First-principles data

Task: estimate the r²SCAN result for Mn4Fe2Pb3Ge3 (Pmma, No. 51) (2/2 SL).
Answer: net magnetization 1.18 μB/atom

Task: estimate the HSE06 result for ZrPd2Ga (P63/mmc).
Answer: electronic DOS in a window of about ±0.4 eV centered on the Fermi energy 0.438 states/eV per atom

Task: estimate the HSE06 result for MgAu3 (Pmmn, No. 59) (remark: doubtful: it includes the strain energy of another functional's geometry).
Answer: formation enthalpy -0.40 eV/atom

Measurements on AlN (P63mc) find a volume of 10.43 Å³/atom (diffraction).
Q: What does r²SCAN give for zinc-blende aluminum nitride?
A: The average volume per atom is 10.4 Å³/atom.

Task: estimate the GGA-PBEsol result for Rb2Pb2AsBi (P3m1, No. 156).
Answer: strong optical absorption onset E_onset at 10 μm⁻¹ 1.016 eV, spectral reflectance at 589 nm 40.44 %, refractive index at 589 nm 3.603, extinction coefficient k at 589 nm 1.734, refractive index at 193 nm 0.829 and extinction coefficient k at 193 nm 1.414

Task: estimate the PET-OMAD-S (machine-learned potential) result for Ir4In3Pb3 (P2/c, No. 13) (2/2 SL).
Answer: average volume per atom 20.5 Å³/atom

Q: What does r²SCAN give for Cd2ZnHgS4 (Pc, No. 7) (2/2 SL)?
A: The reciprocal of the direction-averaged inverse hole effective mass is 0.300 m₀.

Q: What does BLYP give for YBiO3 (P3m1, No. 156) (1/1 SL)?
A: The transverse elastic wave velocity in the polycrystal is 2.148 km s⁻¹ and the Debye temperature from elastic constants is 288.7 K.